Computed values

formula  symmetry  system  theory  remark  result  experiment
Hf$_{4}$InSnN$_{2}$  P$\bar{6}$m2, #187  -  r2SCAN+SOC  -  density of states within about 0.2 eV of the Fermi level 0.370 states/eV per atom  -
BaPtO3  P6_3mc  -  SCAN+rVV10  -  formation energy -1.9 eV per atom  -
BaCaSn$_{3}$O$_{8}$  Cm, #8  -  MACE-MPA-0+D3(BJ) (machine-learned potential)  -  bulk modulus 104 GPa  -
Y$_{2}$PtCu  Fm$\bar{3}$m, #225  -  PBEsol  -  elastic constant C44 40.98 GPa; Poisson's ratio (Hill average) 0.331; longitudinal speed of sound in a polycrystal 4.133 km/s; transverse speed of sound in a polycrystal 2.077 km/s; elastic Debye temperature 254.2 K  -
InAu$_{2}$Sb  R$\bar{3}$m, #166  under uniaxial strain of +0.8% in the [1$\bar{1}$00] direction  mBEEF  -  volume 22 Å³ per atom  -
Na$_{2}$AgRhCl$_{6}$  R3, #146  -  DD-r2SCANH  -  calculated smallest direct gap 4.990 eV  -
Na2BeGeSe3S  P1  -  r²SCAN  -  calculated smallest direct gap 2.772 eV  -
Sn$_{3}$C$_{5}$  P$\bar{4}$3m, #215  -  MS0  -  density of states within about 0.4 eV of the Fermi level 0.232 states/eV per atom; energy of mixing from C and Sn in the Fd-3m structure 1268 meV/atom  -
α-N  Pa-3  at 4.5 GPa  r2SCAN+rVV10  -  calculated band gap 6.8 eV  N2 (Pa-3): optical gap = 8.5 eV (film, 6 K, VUV absorption)
Ba$_{2}$TlInSb$_{2}$  Cm, #8  -  HISS+SOC  doubtful: it includes the strain energy of another functional's geometry  energy of mixing from BaTlSb and BaInSb in the P63mc structure 0.632 meV/atom  -
Na$_{3}$AgBr$_{3}$I  Pm$\bar{3}$m, #221  -  PBEsol  -  formation energy -1.3 eV per atom  -
Ba$_{2}$SrAu$_{3}$O$_{6}$  C2/m, #12  -  r²SCAN  -  formation energy -1.5 eV per atom  -